Calculated properties

formula; symmetry; case; method; result; experiment
InGa₄P₃Sb₂; R3m, rhombohedral; -; GGA-PBEsol; lowest q = 0 optical phonon frequency ν_opt (minus sign if imaginary) 36.07 1/cm; -
Ti2TaNbCu8; C2/m; -; GGA-PBEsol; lowest q = 0 optical phonon frequency ν_opt (minus sign if imaginary) 83.57 1/cm; -
Cs2Hg3Zr2S8; P-1; -; GGA-PBEsol; "lowest q = 0 optical phonon frequency ν_opt (minus sign if imaginary) 22.09 1/cm; average high-frequency dielectric constant 5.730; static refractive index n(0) averaged over directions 2.394"; -
AuBiOS; Cmme, orthorhombic; -; GGA-PBEsol; lowest q = 0 optical phonon frequency ν_opt (minus sign if imaginary) 13.67 1/cm; -
Mg3Zn2O5; C2/m; -; GGA-PBEsol; "lowest q = 0 optical phonon frequency ν_opt (minus sign if imaginary) 134.3 1/cm; κ_l,avg (300 K) 9.964 W/(m·K); orientation-averaged phonon thermal conductivity at room temperature for isotopically pure material 10.12 W/(m·K)"; -
CaGe; Cmcm, orthorhombic; under biaxial strain of -3% in the (001) plane; MACE-MPA-0 (machine-learned potential); lowest q = 0 optical phonon frequency ν_opt (minus sign if imaginary) 90.18 1/cm; -
CsNbCl₆; R-3, rhombohedral; -; r²SCAN; lowest q = 0 optical phonon frequency ν_opt (minus sign if imaginary) 43.06 1/cm; -
ZrTiHf₂O₈; C222, orthorhombic; -; r²SCAN; "lowest q = 0 optical phonon frequency ν_opt (minus sign if imaginary) 99.05 1/cm; κ_l,avg (300 K) 8.742 W/(m·K); orientation-averaged phonon thermal conductivity at room temperature for isotopically pure material 8.777 W/(m·K)"; -
Co4Al3GaGe4; I4mm; -; r²SCAN; lowest q = 0 optical phonon frequency ν_opt (minus sign if imaginary) 123.0 1/cm; -
Li2O; Fm-3m; +1.5% uniaxial strain along [001]; GGA-PBEsol; "lowest q = 0 optical phonon frequency ν_opt (minus sign if imaginary) 432.7 1/cm; average high-frequency dielectric constant 2.949; static refractive index n(0) averaged over directions 1.717; n_e − n_o -0.002"; unstrained Li2O (Fm-3m): electronic permittivity = 2.68 (infrared reflectivity), refractive index = 1.644 (at 589.3 nm, 293 K)
YHfN; P-6m2, hexagonal; -; HSE; lowest q = 0 optical phonon frequency ν_opt (minus sign if imaginary) 58.50 1/cm; -
V₃In; Pm-3n, cubic; -; PET-OMAD-S (machine-learned potential); lowest q = 0 optical phonon frequency ν_opt (minus sign if imaginary) 63.32 1/cm; -
Cs2Mg2Si2O7; P-31m; -; MACE-MPA-0 (machine-learned potential); lowest q = 0 optical phonon frequency ν_opt (minus sign if imaginary) 62.27 1/cm; -
Nb₂V₃Al; R-3m, rhombohedral; under biaxial strain of +1.2% in the (11-20) plane; GGA-PBEsol; lowest q = 0 optical phonon frequency ν_opt (minus sign if imaginary) 136.3 1/cm; -
Ag₃PS₄; Pmn2₁, orthorhombic; under biaxial strain of -1% in the (100) plane; GGA-PBEsol; lowest q = 0 optical phonon frequency ν_opt (minus sign if imaginary) 26.82 1/cm; -
ZrNb₄; C2/m, monoclinic; in the unit cell of TiNb₄; r²SCAN; lowest q = 0 optical phonon frequency ν_opt (minus sign if imaginary) 67.12 1/cm; -